DFT results

Calculations on TiRh6Al5 in Cmmm with DFT (r2SCAN) yield a heat of formation of -1.13 eV/atom.
With r2SCAN+SOC, we obtain for the (11-20) surface of PdAuSnSb in P3m1 (8.4 Å film) an average DOS within approximately ±0.2 eV of the Fermi level of 0.416 states/eV per atom.
With hybrid DFT (HSE06), we obtain for N4 V3 W3 in P4mm an average DOS within approximately ±0.2 eV of the Fermi level of 0.331 states/eV per atom.
With DFT (r2SCAN), we obtain for a (100) slab of Ge2 La1 Ni1 Ru1 in I-4m2 (thickness t = 8.1 Å) an average nearest-neighbor distance of 2.485 Å, an extent of the slab's atomic coordinates along the surface normal of 6.556 Å and a minimum nearest-neighbour distance of 2.272 Å.
Calculations on a (100) slab of Mn1 Si1 Sr1 in P4/nmm (thickness t = 3.9 Å) with DFT (r2SCAN) yield an average DOS within approximately ±0.2 eV of the Fermi level of 0.642 states/eV per atom, a spin polarisation in the vicinity of the Fermi level of -25.34 % and a maximum local spin moment of 3.170 μ_B.
With DFT (PBEsol), we obtain for a neutral H interstitial defect in Co2 Mn1 Mo1 in P4/mmm (32-atom simulation cell, with respect to the elemental phases) a formation enthalpy of -0.31 eV.
With PET-OMAD-S (machine-learned potential), we obtain for a substitutional Sc impurity at the Zn site in zinc metagermanate ilmenite (1 out of 8) an energy of substitution of -4.32 eV.
With DFT (PBEsol), we obtain for a substitutional Mo impurity at the Si site in tantalum disilicide in P3<sub>1</sub>12 (1 out of 18) an energy of substitution of 2.40 eV.
With MS-PBEl, we obtain for a (010) slab of Nb1 Ti3 in Amm2 (thickness t = 9.5 Å) a calculated band gap of 0.00 eV. Measurements on bulk Nb1 Ti3 (phase not stated) find a band gap of 0 eV (a metal, no gap).
Calculations on a neutral Re vacancy defect in Co1 O8 Re2 in P-3 (calculated in a cell of 33 atoms) with TM yield an average DOS within approximately ±0.4 eV of the Fermi level of 0.216 states/eV per atom, a spin polarisation in the vicinity of the Fermi level of -67.50 %, a cell spin magnetic moment of 10 μ_B and a maximum local spin moment of 2.696 μ_B.
With hybrid DFT (HSE06), we obtain for a (110) slab of Cr1 Ga2 Ir1 in Fm-3m (thickness t = 8.5 Å) an average DOS within approximately ±0.2 eV of the Fermi level of 0.277 states/eV per atom, a spin polarisation in the vicinity of the Fermi level of -18.28 % and a maximum local spin moment of 3.716 μ_B.
With DFT (PBEsol), we obtain for a neutral Se vacancy in Nb4GaTe6Se2 in Imm2 (26-atom cell, from the pure elements) a formation enthalpy of 3.81 eV.
Calculations on W2AlInO8 in C2/c with DFT (r2SCAN) yield a mean nearest-neighbour (NN) distance of aluminum for a coordination number of 6 of 1.943 Å and a mean nearest-neighbour (NN) distance of indium for a coordination number of 6 of 2.156 Å.
With DFT (r2SCAN), we obtain for ordered SnCd<sub>0.75</sub>Hg<sub>0.25</sub>S<sub>2</sub> in P-3m1 a mean atomic volume of 25.8 Å^3/atom.
Calculations on a (101) slab of tetragonal gadolinium niobate (thickness t = 14.2 Å) with HISS yield a maximum local spin moment of 6.944 μ_B.
Calculations on ordered MgZr<sub>0.5</sub>Ti<sub>0.5</sub>O<sub>3</sub> in R3 with rigid-ion Morse (force field) yield a Voigt–Reuss–Hill shear modulus of 98.81 GPa, a Hill-averaged Young's modulus of 253.3 GPa, a highest phonon frequency at q = 0 for the cell used in the calculation of 846.7 cm⁻¹, a ν<sub>VRH</sub> of 0.282, a polycrystalline longitudinal sound velocity of 8.713 km s⁻¹ and a S-wave velocity of the polycrystalline material of 4.803 km s⁻¹.
With hybrid DFT (HSE06), we obtain for a neutral La-on-Rh antisite defect (site 2 of 3) in As3 Au1 La2 Rh4 in P-4m2 (30-atom simulation cell, with respect to the elemental phases) (remark: doubtful: it includes the strain energy of another functional's geometry) a formation enthalpy of 1.03 eV.
With r2SCAN+D3(BJ), we obtain for a substitutional Y impurity at the Cd site in chalcopyrite cadmium silicon arsenide in I-42d (1 out of 8) (remark: doubtful: the moment doesn't fit the electron count, so bands are partly filled on this k-mesh) a cell spin magnetic moment of 0.826 μ_B and a maximum local spin moment of 0.135 μ_B.
With MACE-MPA-0 (machine-learned potential), we obtain for a (110) slab of Pt1 Ru1 in P4/nmm (thickness t = 3.8 Å) an E<sub>surf</sub> of 2.40 J/m².
Calculations on a (10-10) slab of As2 Co1 Mo1 in P6<sub>3</sub>/mmc (thickness t = 8.9 Å) with DFT (r2SCAN) yield an average nearest-neighbor distance of 2.369 Å, an extent of the slab's atomic coordinates along the surface normal of 8.048 Å and a minimum nearest-neighbour distance of 2.275 Å.
Calculations on a (100) slab of Ag2 Cu1 Se4 Sn1 in I-4 (thickness t = 11.7 Å) with HSEsol yield an electron affinity (EA) of 5.35 eV.
With DFT (PBEsol), we obtain for a (110) slab of Ag2 Cu1 In4 in C2/m (thickness t = 8.1 Å) a work function Φ of 4.08 eV.
With MACE-MPA-0 (machine-learned potential), we obtain for Hf1 Ru6 Zn1 in P-6m2 a bulk elastic modulus of 199 GPa.
With EV93, we obtain for a neutral Pd vacancy defect (site 1 of 4) in Pd8 Sr3 Y1 in Cm (calculated in a cell of 36 atoms) an average DOS within approximately ±0.4 eV of the Fermi level of 0.479 states/eV per atom.
Calculations on a (110) slab of In1 V2 in I4/mmm (thickness t = 6.7 Å) with PET-OMAD-S (machine-learned potential) yield an E<sub>surf</sub> of 1.79 J/m².
Calculations on the (100) surface of EuHBr in P4/nmm (4.1 Å film) with DFT (PBEsol) yield an E<sub>surf</sub> of 0.40 J/m².
With hybrid DFT (HSE06), we obtain for the (10-10) surface of GaAl2P3 in P31m (11.6 Å film) an E<sub>surf</sub> of 0.82 J/m².
With HISS, we obtain for a neutral Se vacancy defect in Bi2 K2 Sc2 Se1 in I4/mmm (calculated in a cell of 35 atoms) an average DOS within approximately ±0.4 eV of the Fermi level of 0.162 states/eV per atom.
Calculations on a substitutional Au impurity at the Co site in Heusler FeCo<sub>2</sub>Ga (1 out of 16) with r2SCAN+rVV10 yield an energy of substitution of 0.75 eV.
With DFT (PBEsol), we obtain for Cd2 Hg1 S6 Zn3 in Pm a Voigt–Reuss–Hill shear modulus of 23.37 GPa, a Hill-averaged Young's modulus of 62.88 GPa and a ν<sub>VRH</sub> of 0.346.
Calculations on a (010) slab of Ag1 Cu6 in Immm (thickness t = 5.2 Å) with CHGNet 0.3.0 (machine-learned potential) yield an E<sub>surf</sub> of 0.98 J/m².
Calculations on a (100) slab of Al1 Ga2 N3 in Cmc2<sub>1</sub> (thickness t = 14.2 Å) with HSE06@PBE yield a calculated lowest direct band-gap energy E<sub>dir</sub> of 3.629 eV. As measured, Al1 Ga2 N3 (alloy, P63mc) has a band gap of 4.09 eV (film, photoluminescence peak).